Calculated properties

compound	space group	system	functional	remark	magnetization M [μ_B/atom]	experiment
zinc copper molybdenum oxide ZnCuMo2O8	P-1	at p = 16 GPa	r²SCAN	-	0.08	-
Fe-Sn compound Fe3Sn	P63/mmc	-	HSE	-	2.18	net moment 1.7 μB/atom (at 2 K, by SQUID magnetometry, on a single crystal)
MnPd8	I4/mmm	spins ferromagnetic	HSE12s	-	0.81	-
Sc-Ti-Cu compound ScTiCu4	P4/mmm	-	LDA	-	0.00	-
Sr4CrFeO6	C2/m	+1.6% uniaxial strain along [001]	r²SCAN	-	0.00	-
L21 AlCo2Ta	-	+1% equibiaxial strain in (001), other strain components zero	r²SCAN	-	0.50	unstrained AlCo2Ta (Fm-3m): saturation moment per atom 0.375 μB
cobalt chromium hydride CoCrH6	R-3	-	SOGGA11	-	0.38	-
Sc-Mn-Ag compound Sc2MnAg	P4/mmm	-	PBEsol+SOC	-	0.23	-
molybdenum vanadium oxide Mo3VO8	Pmm2	-	HSE	doubtful	0.08	-
zirconium manganese rhodium germanide ZrMnRhGe	F-43m	using the TiMnRhGe cell parameters	r²SCAN	-	0.00	-
Ti-Ni-Al compound Ti2NiAl3	R-3m	using the Hf2NiAl3 cell parameters	HSE	-	0.47	-
CoRu2Ag	P4/mmm	on the lattice of CoRu2Cu	LDA	doubtful	0.14	-
Fe-Mn-Co-Ni compound FeMnCo2Ni8	P-31m	-	r²SCAN	-	1.30	-
C16H28CuN2O2	C2/c	(100) in-plane biaxial strain of -0.75%	PBEsol+SOC	-	0.02	-
cubic perovskite NiTlF3	-	-	r²SCAN+SOC	not the ground state	0.40	NiTlF3 (6H, P63/mmc): saturation moment per atom 0.084 μB (77 K)
Mn-Al compound MnAl	Pm-3m	[111] axis strained uniaxially by -1.5%	TM	-	0.95	-
Y2Co4Si3P	P4mm	-2% uniaxial strain along [110]	GGA-PBEsol	-	0.05	-
Mn-Fe-Co compound Mn2Fe3Co2	Cm	-	GGA-PBEsol	-	1.70	-
UNi2Ge2	I4/mmm	+1% biaxial strain in the (100) plane	HSE	-	0.00	-
magnesium manganese silicide MgMnSi	P4/nmm	under uniaxial strain of +2.4% in the [001] direction, other dimensions fixed	rVV10	-	0.59	-
Pt-Ni compound Pt3Ni2	P-1	FM	GGA-PBEsol	-	0.45	-
RuAgF6	R-3	+2.4% uniaxial strain along [0001], other dimensions held	r²SCAN	-	0.38	-
W-Co-Al compound WCo4Al5	P4/mmm	-	r²SCAN	-	0.10	-
infinite-layer YNiO2	P4/mmm	-	HSE	doubtful	0.24	-